Simulation summary

HSE06@PBE predicts that FeSi-type ruthenium monosilicide [#198] has a computed bandgap energy of 0.53 eV. As measured, it has a band gap of 0.31 eV (activated resistivity).
HSE06@PBE gives Mg2Zn4SSe5 [#156] (under biaxial strain of +0.8% in the (0001) plane) a computed bandgap energy of 2.44 eV.
HSE06@PBE predicts that Al2GaP2As [P3m1] (+1% uniaxial strain along [11-20]) has a computed bandgap energy of 1.82 eV.
GW (G₀W₀@PBEsol) gives CsRbO [#216] (under biaxial strain of -1% in the (001) plane) a computed bandgap energy of 2.78 eV.
r²SCAN predicts that scheelite-type silver(I) perrhenate has a computed bandgap energy of 2.47 eV.
GW (G₀W₀@PBE) gives ordered Hf0.5Zr0.5O2 [#119] a computed bandgap energy of 5.90 eV.
RPBE gives ordered Sc0.5Ga0.5N [#166] (in the ScInN2 lattice) a computed bandgap energy of 0.80 eV.
HSE03 predicts that ordered BaZr0.5Ti0.5O3 [#123] (under 4 GPa) has a computed bandgap energy of 3.61 eV. Measurements on BaZr0.5Ti0.5O3 (alloy, Pm-3m) at ambient pressure find a band gap of 3.3 eV (diffuse reflectance).
LDA predicts that InSc2N3 [#71] has a computed bandgap energy of 1.02 eV.
HSE06@PBE gives a two-dimensional structure of Cd3Pb2SiCl18 a computed bandgap energy of 2.71 eV.
HSE06@PBE gives PbNb2O6 (lead niobate) [#146] (under biaxial strain of -0.5% in the (0001) plane) a computed bandgap energy of 4.58 eV.
HSE06 predicts that TaVMoO8 [#8] (uniaxially strained by -2% along [001]) has a computed bandgap energy of 2.33 eV.
HSE06 gives CdHgSSe [R3m] (-1% uniaxial strain along [0001]) a computed bandgap energy of 0.47 eV.
SCAN predicts that SnO (tin(II) oxide) [#31] has a computed bandgap energy of 1.71 eV. When SnO (P4/nmm) is measured, the band gap is 0.7 eV.
r²SCAN0 gives cubic PbTiO3 [Pm-3m] a computed bandgap energy of 3.79 eV.
HSE06@PBE gives double perovskite barium yttrium tantalate [#225] a computed bandgap energy of 5.23 eV. Experimentally, it has a band gap of 4.6 eV (powder, diffuse reflectance).
LDA+SOC gives InGaPSb [P3m1] a computed bandgap energy of 0.00 eV.
revTPSS gives Li4Ag2ZnGa [#160] a computed bandgap energy of 0.00 eV.
GGA-PBEsol gives InGa5N6 [#156] (under biaxial strain of +3% in the (0001) plane) a computed bandgap energy of 0.80 eV.
HSE06 predicts that β-stannous sulfide [#63] has a computed bandgap energy of 0.57 eV. When SnS (Pnma) is measured, the band gap is 1.1 eV.
HSE06@PBE predicts that Au2AsPO8 [#5] (+1.5% biaxial (001) strain at constant perpendicular cell length) has a computed bandgap energy of 3.43 eV.
WC gives Ni2InSb [Pmn21] (-0.75% uniaxial strain along [010]) a computed bandgap energy of 0.00 eV.
mBJ gives MgSiAs2O8 [#38] (uniaxially strained by -1% along [010]) a computed bandgap energy of 4.00 eV.
PBE0@PBE gives 3C-SiC [F-43m] (-3% biaxial strain in the (001) plane, other dimensions held) a computed bandgap energy of 2.69 eV. In experiments on unstrained SiC (3C, F-43m), the band gap is 2.2 eV (298 K).